Formula & Space group & Case & expt. & Method & Remark & Result \\
\hline
MnFe4Co2Pd & P42/mmc & - & - & MACE-MPA-0 (machine-learned potential) & - & Voigt–Reuss–Hill shear modulus 63.71 GPa; E$_{Hill}$ 169.6 GPa; highest Gamma-point phonon wavenumber of the calculated cell 287.6 cm^-1; energy difference ΔE with respect to the I4/mmm ordered configuration -17.12 meV/atom; ν$_{VRH}$ 0.331 \\
C6H14N2 & P21/c & - & - & r2SCAN+D3(BJ)-ATM & - & electron effective mass 1.19 m0 \\
alpha-diplatinum silicide & - & - & volume 15.49 Å³/atom (diffraction) & PET-OMat-S (machine-learned potential) & - & volume per atom 15.7 A^3/atom \\
Zn2Si2As3P & C2 & - & - & AM05 & doubtful: it includes the strain energy of another functional's geometry & formation energy -0.21 eV per atom \\
La$_2$Cu$_3$ZnSn$_4$ & P$\bar{4}$m2, #115 & biaxial ε$_∥$ = +1.5%, (001) plane & - & PET-OMat-S (machine-learned potential) & - & energy difference ΔE with respect to the unstrained lattice 2.000 meV/atom; mean in-plane stress σ$_∥$ (positive = tensile) 0.978 GPa \\
CaZn$_2$O$_3$ & P3m1, #156 & P = 6 GPa & - & DFT-LDA & - & electron effective mass 0.24 m0 \\
Sn$_2$Ge$_2$SeTe$_3$ & Pm, #6 & under uniaxial strain of -1.6% in the [010] direction & - & r2SCAN+rVV10 & - & longest Ge–X distance (X = first-shell neighbor) 2.777 angstrom; mean transverse strain ε$_{trans}$ 0.703 % \\
rock-salt indium monophosphide & - & - & InP (F-43m): shear modulus 33 GPa, Young's modulus 95 GPa (polycrystal), Poisson's ratio 0.36 & MACE-MPA-0 (machine-learned potential) & - & Voigt–Reuss–Hill shear modulus 36.61 GPa; E$_{Hill}$ 95.51 GPa; C11 146.0 GPa; C12 49.00 GPa; C44 30.30 GPa; ν$_{VRH}$ 0.304 \\
NiInSn & P4mm & at 4 GPa & - & SCAN & doubtful & DOS within ~0.2 eV of E$_F$ 0.332 states/eV per atom \\
CoFePtNi & P4mm, #99 & - & - & WC & - & DOS within ~0.2 eV of E$_F$ 1.013 states/eV per atom; Fermi velocity averaged over the Fermi surface 2.347 10⁵ m/s; spin polarization near the Fermi level -69.86 %; max. atomic spin moment m$_s$ 3.010 μB \\
ZrFe$_2$Sb & P6$_3$/mmc, #194 & - & - & HSE12 & not the ground state & volume per atom 17.6 A^3/atom \\
ScBiO$_3$ & Cc, #9 & P = 5 GPa & - & HSE06 hybrid DFT & - & theoretical E$_g$^dir 3.824 eV \\
Nb$_6$C$_5$N & P$\bar{3}$1m, #162 & - & - & GGA-PBEsol & - & lowest optical-branch frequency at the BZ center (negative for an imaginary mode) 183.2 cm^-1 \\
NaCuBi$_2$O$_2$S$_2$ & P$\bar{4}$m2, #115 & - & - & rev-vdW-DF2 & - & lowest optical-branch frequency at the BZ center (negative for an imaginary mode) -54.28 cm^-1; photon energy at which the absorption coefficient reaches 10 μm⁻¹ 2.030 eV; power reflection coefficient at 589 nm 37.80 %; refractive index at 589 nm 4.077; k (589 nm) 0.665; refractive index at 193 nm 1.584 \\
A15 trivanadium silicide & Pm$\bar{3}$n, #223 & shear strain of +0.75% between the [110] and [001] directions & - & r2SCAN meta-GGA & - & mean nearest-neighbour distance 2.410 angstrom; shortest Si–X distance (X in the first shell) 2.617 angstrom; longest Si–X distance (X = first-shell neighbor) 2.618 angstrom \\
V$_2$MoSi$_2$ & P4/mbm, #127 & - & - & HSE06 hybrid DFT & - & C33 336.0 GPa; C44 144.7 GPa; ν$_{VRH}$ 0.247; polycrystalline longitudinal sound velocity 7.987 km s⁻¹; transverse wave speed c$_T$ in a polycrystalline solid 4.631 km s⁻¹; Θ$_D$ (elastic) 647.4 K \\